Simulation summary

DFT-r2SCAN predicts that Cr3Ta4 (space group P6/mmm, hexagonal) has a log moment slope with log volume of 17.1 and a hydrostatic bulk modulus of 179 GPa. DFT-r2SCAN gives L12 ytterbium trialuminide a permittivity at 633 nm (ε1) of 8.0 and a permittivity at 633 nm (ε2) of 33. DFT-r2SCAN predicts that RbAg2AsO4 (space group I-42m) has a quadrupole coupling size (O) of 7.31 MHz and a highest NQR line (O) of 2.08 MHz. r2SCAN+U predicts that thortveitite-type cobalt pyroarsenate has a Neel temperature of 25 K, a mean field temperature of 37 K, a Curie Weiss temperature of -39 K, a magnon bandwidth of 6.4 meV, a fastest magnon speed of 2.7 km/s and a slowest magnon speed of 1.8 km/s. DFT-HSE06 predicts that Sr5ZrTi4O15 (space group P4/mmm) has a calculated band gap with spin-orbit coupling of 3.30 eV. Experimentally, SrTi0.8Zr0.2O3 (alloy, Pm-3m) has a band gap of 3.19 eV (nanostructure, UV-visible absorption onset). DFT-r2SCAN gives PdSeO4 (space group C2/c) a distance to the next valence band of 0.04 eV. DFT-r2SCAN predicts that Zn4Pd2Hf3 (space group C2/m, monoclinic) has a permittivity at 633 nm (ε1) of -3.1 and a permittivity at 633 nm (ε2) of 23. r2SCAN+rVV10 gives BiCu2Cs4As (space group Amm2, orthorhombic) an electron mass (along c) of 0.41 m_e, an electron mass (along a) of 0.49 m_e and an electron mass (along b) of 0.57 m_e.